Calculated properties

PET-OMAD-S (machine-learned potential) predicts that TaAu5 (C2/m) (at 3 GPa) (remark: without LO-TO splitting) has a top optical phonon of 166 cm⁻¹.
HSE06 hybrid DFT predicts that cubic Ta-Cu-In compound TaCu₂In (Fm3̄m, no. 225) (+1% (110) biaxial strain) (remark: without LO-TO splitting) has a top optical phonon of 184 cm⁻¹.
r2SCAN meta-GGA predicts that orthorhombic Al₆PAs₅ (C222, no. 21) (+0.75% (001) biaxial strain) (remark: without LO-TO splitting) has a top optical phonon of 421 cm⁻¹.
r2SCAN meta-GGA predicts that trigonal strontium silver sulfide (SrAg₂S₂) (P3̄m1, no. 164) (remark: without LO-TO splitting) has a top optical phonon of 259 cm⁻¹.
DFT (PBEsol) predicts that tetragonal cadmium oxide (CdO) (I4/m, no. 87) (under uniaxial strain of +1.2% in the [100] direction) (remark: without LO-TO splitting) has a top optical phonon of 540 cm⁻¹. In experiments on unstrained CdO (rocksalt, Fm-3m), the highest zone-centre phonon is 262 cm⁻¹ (infrared measurements).
DFT (PBEsol) predicts that tetragonal Ti-Ag-Al compound TiAgAl₆ (P4/mmm, no. 123) (remark: without LO-TO splitting) has a top optical phonon of 318 cm⁻¹.
HSE06 hybrid DFT gives tetragonal Ti-Mo-Pd compound TiMoPd (P4/nmm, no. 129) (with the lattice vectors of VMoPd) (remark: without LO-TO splitting) a top optical phonon of 315 cm⁻¹.
PET-OMat-S (machine-learned potential) predicts that PdNiGe (P4/nmm) (remark: without LO-TO splitting) has a top optical phonon of 283 cm⁻¹.
PET-OMat-S (machine-learned potential) gives orthorhombic Ta-W compound TaW₅ (Cmmm, no. 65) (remark: without LO-TO splitting) a top optical phonon of 210 cm⁻¹.
PET-OMat-S (machine-learned potential) gives BeAg2TiS4 (I-42m) (-1% uniaxial strain along [100]) (remark: without LO-TO splitting) a top optical phonon of 468 cm⁻¹.
DFT (PBEsol) predicts that cubic Zr-Pt-Pd-Zn compound ZrPtPdZn (F4̄3m, no. 216) (remark: without LO-TO splitting) has a top optical phonon of 190 cm⁻¹.
PET-OMAD-S (machine-learned potential) predicts that TiPd7 (I4/mmm) (+2.4% biaxial strain in the (100) plane) (remark: without LO-TO splitting) has a top optical phonon of 224 cm⁻¹.
SevenNet-0 (machine-learned potential) predicts that tetragonal RbHI₂ (I4/mcm, no. 140) (remark: without LO-TO splitting) has a top optical phonon of 691 cm⁻¹.
N12 gives MgAlGaSnAs4 (I-4) (at 1 GPa) (remark: without LO-TO splitting) a top optical phonon of 343 cm⁻¹.
DFT (PBEsol) gives hexagonal LiO (P63/mmc) (-0.5% uniaxial strain along [11-20]) (remark: without LO-TO splitting) a top optical phonon of 829 cm⁻¹. In experiments on unstrained LiO (P63/mmc), the highest zone-centre phonon is 790 cm⁻¹ (powder, Raman).
MACE-MPA-0 (machine-learned potential) predicts that Ir2CuZn (P4mm) (-0.75% uniaxial strain along [100]) (remark: without LO-TO splitting) has a top optical phonon of 200 cm⁻¹.
GFN1-xTB (tight binding) predicts that orthorhombic Sn₂Ge₅C (Cmm2, no. 35) (+1.6% (100) biaxial strain) (remark: without LO-TO splitting) has a top optical phonon of 449 cm⁻¹.
DFT (PBEsol) predicts that rhombohedral Cd₂Zn₂SeTe₃ (R3m, no. 160) (remark: without LO-TO splitting) has a top optical phonon of 194 cm⁻¹.
DFT (PBEsol) gives tetragonal Pd-Pt-Ag compound Pd₄PtAg₄ (I4/mmm, no. 139) (under uniaxial strain of -2% in the [001] direction) (remark: without LO-TO splitting) a top optical phonon of 187 cm⁻¹.
WC predicts that AgNaSn2Cl6 (R3) (remark: without LO-TO splitting) has a top optical phonon of 235 cm⁻¹.
PET-OMat-S (machine-learned potential) gives Al4N3P (Pm) (remark: without LO-TO splitting) a top optical phonon of 704 cm⁻¹.
HSE06 hybrid DFT gives tetragonal Ni-Cu-Ga compound Ni₂CuGa (P4/mmm, no. 123) (sheared by +2.25% between the [110] and [001] axes) (remark: without LO-TO splitting) a top optical phonon of 275 cm⁻¹.
r2SCAN meta-GGA gives tetragonal Ga₄GeAs₂Se (I4̄2m, no. 121) (remark: without LO-TO splitting) a top optical phonon of 290 cm⁻¹.
HSE06 hybrid DFT gives monoclinic Nb-Co compound NbCo (P2/m, no. 10) (remark: without LO-TO splitting) a top optical phonon of 243 cm⁻¹.
r2SCAN meta-GGA gives BaCdF4 (Cmcm) (remark: without LO-TO splitting) a top optical phonon of 534 cm⁻¹.
rVV10 gives BiTeF (P3m1) (+1.6% uniaxial strain along [11-20]) (remark: without LO-TO splitting) a top optical phonon of 165 cm⁻¹.
DFT-LDA gives trigonal GaAlAsBi (P3m1, no. 156) (remark: without LO-TO splitting) a top optical phonon of 317 cm⁻¹.
PET-OMat-S (machine-learned potential) gives trigonal GeSn₂Te₃ (P3̄m1, no. 164) (remark: without LO-TO splitting) a top optical phonon of 141 cm⁻¹.
EAM (force field) predicts that hexagonal Ni-Co-Pd compound Ni₂Co₃Pd (P6̄m2, no. 187) (-1% (112̄0) biaxial strain) (remark: without LO-TO splitting) has a top optical phonon of 315 cm⁻¹.
r2SCAN+D3(BJ) predicts that monoclinic lithium vanadium fluoride (LiVF₆) (C2/m, no. 12) (under uniaxial strain of +2.4% in the [001] direction) (remark: without LO-TO splitting) has a top optical phonon of 691 cm⁻¹.
DFT (PBEsol) predicts that tetragonal calcium cobalt germanide (CaCo₂Ge₂) (I4/mmm, no. 139) (remark: without LO-TO splitting) has a top optical phonon of 308 cm⁻¹.
SevenNet-l3i5 (machine-learned potential) predicts that PdGa2F6 (Fm-3m) (remark: without LO-TO splitting) has a top optical phonon of 575 cm⁻¹.